* vanadium disilicide (VSi₂) in P6₂22, #180, C_Si defect: PBEsol + defect scattering theory (remark: not checked against measurements; only the initial slope, as a whole at.% may add far less) average residual resistivity per at.% over crystal directions, dilute limit 14.0 μΩ cm per at.%
* dissociative electron attachment to gas-phase MoOF₃ yielding MoF₃⁻ + O: r2SCAN-D4//ωB97X-D3(BJ) (remark: not checked against measurements; a ground state's spin is unsure) thermodynamic energy threshold E_thr at 0 K 5.09 eV
* SiO₂ (amorphous, 4.1 surface OH per nm²), N atom (bonded to 2 C and Al) of intact adsorbed Al(NMe2)3, θ = 0.69 nm⁻²: PBEsol ΔSCF on r2SCAN+rVV10 geometries (remark: not checked against measurements; one small patch, and a learned potential made the glass; the surface is metastable, as it has a lower form; at best metastable, as a reacted form is lower) N 1s XPS chemical shift from N bound to 2 C and one Al in gas-phase Al[N(CH3)2]3 -0.18 eV
* reaction CHNH* → CNH* + H* on Si-terminated ZrSi2(021) (axes c < a < b): harmonic transition-state theory on r2SCAN+rVV10//rev-vdW-DF2 (remark: the same calculation in rev-vdW-DF2 missed its lab check on barriers) 200 °C forward rate constant, log10(k/s⁻¹) 2.8, 300 °C forward rate constant, log10(k/s⁻¹) 4.5, 400 °C forward rate constant, log10(k/s⁻¹) 5.7, common logarithm of the rate constant of the back reaction in s⁻¹ per site, at 300 °C and unit coverages 5.9
* amorphous hydrogenated silicon carbide (a-SiC:H) containing 42 at.% hydrogen (Si₄₀C₄₄H₆₀ model), one H2 molecule, bottleneck aperture in one simulation box, ringed by 12 Si and 12 C atoms, centered 1.54 Å from the closest atom of the empty glass, 1.50 Å H-to-H closest contact: r2SCAN+rVV10 (remark: not checked against measurements; the glass is a bond-switching model) overall permeation barrier along the optimal minimum-energy path (MEP) through the glass, referenced to the isolated gas species 0.84 eV, diffusion energy barrier ΔE_diff (top of the easiest pathway through the glass, with the lowest-energy site as zero) 0.87 eV, ZPE correction to the permeation barrier 0.12 eV
* dissociation of adsorbed CO₂ into adsorbed CO and O on Mo(111): r2SCAN+rVV10//rev-vdW-DF2 (remark: the same calculation in rev-vdW-DF2 missed its lab check) intrinsic activation energy of the surface step, from the adsorbed reactant 0.54 eV, TS energy vs. gas-phase reactant -1.69 eV
* surface site with coordination number 5 on α-AlF₃(011̄2), reaction Al* + 3 F* + 3 HNMe2(g) → Al vacancy + Al(NMe2)3(g) + 3 HF(g) at a top Al atom (originally bonded to 5 F), surface unit cell of 1.92 nm²: ωB97M-V//r2SCAN+rVV10 (remark: r2SCAN+rVV10 missed its lab check on which materials etch) overall reaction energy, normalised to the number of atoms removed 8.54 eV
* B2 IrAl in Pm3̄m, #221: optB88-vdW//rev-vdW-DF2 ΔE_f -0.95 eV per atom; vs measured: formation enthalpy = -185 kJ/mol (give or take 0.018, by direct synthesis calorimetry)
* AlMe2Cl adsorbed on hydroxylated bixbyite In2O3(111), with 3.4 bridging OH per nm², coverage 0.56 per nm², reacted: split into AlCH3Cl (on O) and CH3 (on O), 1 Al-C bond opened: rev-vdW-DF2//r2SCAN+rVV10 (remark: not checked against measurements; electrons probably enter the slab's conduction band, so it's sensitive to the cell and method; counts from the monomer, though the vapour can be largely dimers; other products may be lower) reactive adsorption energy from the gas (negative if exothermic) -3.09 eV
* gas-phase reaction Hf(NMe2)2(OH)2 → Hf(NMe2)2(OH) + OH: PBE0-D3(BJ) interatomic distance from hafnium to the oxygen atom of the leaving ligand in the reactant 1.936 Å, total Wiberg-Mayer bond order to the leaving ligand 0.99, relaxed bond stiffness (inverse compliance) of the bond being cleaved 316 N/m, q_Bader(LG), reactant (LG = leaving group) -0.69 e, electronic dissociation energy to unrelaxed fragments 565 kJ/mol
* gas-phase electron-impact dissociative ionization MoBr + e⁻ → Br⁺ + Mo + 2e⁻: r2SCAN-D4//ωB97X-D3(BJ) (remark: not checked against measurements; includes a large, rough spin-orbit shift) thermodynamic energy threshold E_thr at 0 K 15.03 eV
* an isolated pair of neutral Sr and Te atoms, lowest electronic state found, the interaction energy over the bare nuclei's repulsion: scalar-relativistic r2SCAN (remark: not checked against measurements) V(r)/[Z₁Z₂e²/(4πε₀r)] at a separation of 1.3 Å 0.00374, V(r)/[Z₁Z₂e²/(4πε₀r)] at a separation of 1.4 Å 0.00280, V(r)/[Z₁Z₂e²/(4πε₀r)] at a separation of 1.5 Å 0.00210, V(r)/[Z₁Z₂e²/(4πε₀r)] at a separation of 1.6 Å 0.00156, V(r)/[Z₁Z₂e²/(4πε₀r)] at a separation of 1.8 Å 0.000820, V(r)/[Z₁Z₂e²/(4πε₀r)] at a separation of 2 Å 0.000332
* amorphous In-Ga-Zn-O (In:Ga:Zn = 3:1:2), O atom (bonded to 2 In, 1 Ga and 1 Zn; 3.20 Å from the defect) at an O vacancy holding two H (charge 0; as two H on metals; the missing O was bonded to 4 In; nearest metals In at 1.9 Å, In at 2.2 Å, In at 2.4 Å, In at 2.4 Å and Ga at 3.4 Å): r²SCAN (remark: such values missed their lab check; a learned potential made the glass) ¹⁷O quadrupole coupling constant (C_Q) -2.82 MHz, EFG asymmetry parameter η 0.76
* F occupying the oxygen site in amorphous 10:1:1 In-Ga-Zn oxide, site average: HISS (remark: a learned potential made the glass; not checked against measurements; some sites trap no further electrons; some of its traps are shallow in r2SCAN, and may ionise in a larger cell) trap depth E_c − E_t (+1/-1) -0.87 eV
* platinum (Pt) in Fm3̄m, #225, kink in the A step (close-packed, with a square microfacet) on the (111) surface, unreconstructed vicinal (15 13 23) surface, kink spacing 12.5 Å, terrace width 9.1 Å, averaged over Pt atoms with coordination number 10 (cutoff 3.32 Å): GGA-PBEsol outward displacement from the bulk position normal to the vicinal surface 0.18 Å, mean bond-length relaxation (d − d_bulk)/d_bulk 0.8 %, centroid of the occupied d-projected DOS with respect to E_F -2.83 eV
* La-doped tetragonal (P42/nmc) Hf₀.₇₅Zr₀.₂₅O₂ with La on 12.5% of cation sites and compensating vacancies on 3.12% of O sites, cell and ions relaxed to zero stress, single Hf₂₁Zr₇La₄O₆₂ SQS cell: HSE (remark: the same calculation in r2SCAN+rVV10 missed its lab check; the tetragonal cell is distorted, and is tetragonal only on average; nearer to cubic than to tetragonal) orientationally averaged static dielectric constant, clamped cell 32.3, smallest principal value of ε_r^S (static) 27.8, intermediate principal clamped static permittivity ε^S 28.3, ε_max^S (static, largest principal value) 40.8
* scandium aluminum nitride (ScAl₇N₈) in Cm, #8, H_N defect, at the 4b lattice site of an ordered alloy, with 3 aluminum and 1 scandium neighbours averaging 1.91 Å from the site, grown to favour this defect most, with hydrogen at a chemical potential of -0.71 eV and nitrogen at -3.05 eV, taking the pure elements as zero: r2SCAN with HSE06 band edges (remark: the host itself is unstable; the chemical potentials are unsure; an unsure finite-size correction; not checked against measurements) defect formation energy ΔH_D,q (q = -3, E_F = E_V) 17.65 eV
* SiF₃-OB(OH)₂ + HF + H₃O⁺ reaction in water (Si-O cleavage, borosilicate glass cluster model), 1 M pre-complexed etchant, +3 explicit H2O, associative route: LC-ωPBE-D3(BJ)/SMD//B3LYP-D4 (remark: this method missed its lab check; the change with temperature is unreliable) log₁₀(k_TST/s⁻¹) per bond (80 °C, [preassociated etchant] = 1 M) 3.4
* single boron atom on an unsupported h-BN monolayer missing one nitrogen atom, at the saddle point for crossing the sheet, with one of the relaxed defect's two inequivalent sides defined as upper: r2SCAN+rVV10 (remark: changing places with one of the sheet's atoms may be far easier) harmonic wavenumber ν̃ of the highest-frequency guest mode (rigid membrane) 1100 1/cm, 2nd highest harmonic wavenumber of the guest with the sheet frozen 1084 1/cm, 3rd highest harmonic vibrational frequency of the guest (sheet fixed) 381 1/cm
* a-InGaZnO₄ (low density, 5.53 g/cc), Zn atom (bonded to 3 O; to 4 O without the defect; 3.27 Å from the defect) at an O vacancy (charge +2; the missing O was bonded to 2 In and 2 Zn; nearest metals In at 2.0 Å, Zn at 2.5 Å, In at 2.6 Å, Zn at 3.1 Å and Zn at 3.3 Å): r²SCAN (remark: not checked against measurements; a learned potential made the glass; includes a lasting rearrangement of the glass; without the cell's charged background, about 0.2 eV higher per unit of positive charge; with the core hole its sign may differ) initial-state Zn 1s core-level binding energy shift relative to the Zn average in the defect-free film 0.91 eV, initial-state Zn 1s core-level binding energy shift relative to the same atom in the defect-free structure 0.55 eV
* the gas-phase dissociative ionization e⁻ + SnF4(OMe2) → SnF3(OMe2)⁺ + F + 2 e⁻: PBE0-D3(BJ)//ωB97X-D3(BJ) (remark: not checked against measurements) thermodynamic energy threshold E_thr at 0 K 12.32 eV
* clean W(110), HfI4 adsorbed on a full inhibitor layer of pyridine (bound by pyridine → C5H4N* + ½ H2; 4.7 per nm²), 1.48 nm² surface unit cell: transition-state theory on optB88-vdW//r2SCAN+rVV10 (remark: not checked against measurements; with estimated vibrations) log10 of the rate coefficient for molecular desorption in s⁻¹ at 150 °C 11.8, log10 of the rate coefficient for molecular desorption in s⁻¹ at 250 °C 12.9
* scandium monosilicide (ScSi) in Cmcm, #63, (130) facet, outer planes as cut: Si/Sc/Sc/Si at depths of 0.0/0.4/0.8/1.2 Å, axes: 4.0 × 9.9 × 3.7 Å: RPBE//rev-vdW-DF2 (remark: not checked against measurements) surface energy per unit area 1.50 J/m2
* gas-phase reaction [LaMe3]2 → 2 LaMe3: r2SCAN-D4//PBE0-D3(BJ) (remark: not checked against measurements) ΔH_298K of dissociation 223.0 kJ/mol
* moly disilicide (MoSi₂) in I4/mmm, #139, slip by 1/2[1-11] on (110), glide-plane interlayer distance 2.33 Å, stretched 3% perpendicular to the slip plane, enthalpy at that constant normal stress: r²SCAN (remark: not checked against measurements) unstable stacking energy, atoms relaxed only perpendicular to the fault plane 2151 mJ/m², position of the unstable stacking fault as a fraction of the slip vector (normal relaxation only) 0.27, theoretical shear strength from the maximum slope of the γ-surface slip path, with relaxation only perpendicular to the slip plane 26.99 GPa
* IrO(CHD)(ad) → IrO(ad) + CHD(ad) on iridium (111), chd: 1,3-cyclohexadiene: harmonic transition-state theory on optB88-vdW//rev-vdW-DF2 (remark: the same calculation in rev-vdW-DF2 missed its lab check on barriers) 200 °C forward rate constant, log10(k/s⁻¹) -2.4, 300 °C forward rate constant, log10(k/s⁻¹) 0.2, 400 °C forward rate constant, log10(k/s⁻¹) 2.0, common logarithm of the rate constant of the back reaction in s⁻¹ per site, at 300 °C and unit coverages -5.6
* aqueous cleavage of the Si-O bond of Si(OH)2-O in the ring Si(OH)2O(Si(OH)2O) (a cluster model of strained SiO2) by HF2⁻, 3 additional explicit water molecules, 1 M etchant, associative mechanism: ωB97M-V/SMD//B3LYP-D4 (remark: this method missed its lab check) gas-phase electronic contribution to the activation free energy at 25 °C -30.4 kJ/mol, contribution of implicit solvation to the free energy of activation at 25 °C 42.7 kJ/mol, ΔZPVE term in ΔG‡ (25 °C) -1.7 kJ/mol, thermal contribution to the activation enthalpy (excluding zero-point energy) at 25 °C -3.0 kJ/mol, −TΔS‡ at 25 °C 9.0 kJ/mol
* amorphous In-Ga-Zn-O (In:Ga:Zn = 3:2:1), H atom (of a hydroxyl; nearest O at 0.970 and 1.96 Å; its O has Zn at 2.06 Å (which has 5 O), Ga at 2.11 Å (5 O), In at 2.49 Å (6 O)) at interstitial H (charge -1; as a hydroxyl; nearest metals Zn at 2.5 Å, Ga at 2.5 Å, In at 2.7 Å, In at 2.8 Å and Ga at 3.0 Å): LAK on r2SCAN geometries (remark: such values missed their lab check, which had only other elements; a learned potential made the glass; metals trap two of the electrons, and in HSE06 such forms are almost never as stable as charge +1) ²H quadrupole coupling constant C_Q 0.275 MHz, EFG asymmetry parameter η 0.06
* thermal atomic layer deposition of rhodium on Rh(111) from cyclopentadienylbis(ethylene)rhodium(I) with O₂ as the co-reactant, doses: 10 Pa for 2 s then 100 Pa for 10 s, with 5 s purges: a mean-field microkinetic model on r2SCAN+rVV10//rev-vdW-DF2 (worse than guessing on published processes) (remark: this model missed its lab check; the model has no sink for the precursor's carbon, so any that stays limits growth; the slab's lower magnetic state isn't used; self-limited growth) net Rh atom uptake per ALD cycle at 300 °C 2.8 atoms/nm², net Rh atom uptake per ALD cycle at 400 °C 2.9 atoms/nm²
* aqueous cleavage of the Si-O bond of Si(CH=CH2)(OH)2-OSiH3 (a cluster model of a low-k film or a silane's monolayer) by water (helped by H3PO4), 3 additional explicit water molecules, 1 M etchant, associative mechanism: r2SCAN-D4/SMD//B3LYP-D4 (remark: this method missed its lab check) ΔG_RC relative to isolated reactants (T = 25 °C) 6.5 kJ/mol, activation free energy from the separated reactants to the first transition state (Si–O bond formation) at 25 °C 65.0 kJ/mol, free energy of intermediate 1 (adduct) at 25 °C with respect to the separated reactants 61.5 kJ/mol, Gibbs free energy of the second intermediate (adduct) relative to the separated reactants at 25 °C 72.7 kJ/mol, Gibbs free energy of TS3 (Si-O bond cleavage and H transfer) relative to the separated reactants at 25 °C 71.5 kJ/mol, ΔG(separated reactants → product complex) at 25 °C 29.6 kJ/mol
* anatase TiO2 with 2 Sc for Ti and 1 O vacancy in 8 formula units, lowest arrangement found, stress-free, space group P1, the ideal anatase cell's axes a ≤ b: LDA (remark: not checked against measurements; the anatase cell is probably only metastable; the anatase cell is partly reconstructed; an anion lies between two sites, so this means little; includes local shifts around the defects) average Ti polar off-centering along a 0.049 Å, average Ti polar off-centering along b 0.005 Å, average polar displacement of Ti along c 0.050 Å, ionic polarization P_ion (nominal charges) 7.4 μC/cm2
* gas-phase reaction NbCl5(CO) → NbCl5 + CO: ωB97M-V//PBE0-D3(BJ) (remark: not checked against measurements) bond dissociation enthalpy at 298 K 28.3 kJ/mol, reaction free energy at 298 K and 1 bar -14 kJ/mol, reaction free energy at 500 K and 1 bar -44 kJ/mol, reaction free energy at 700 K and 1 bar -73 kJ/mol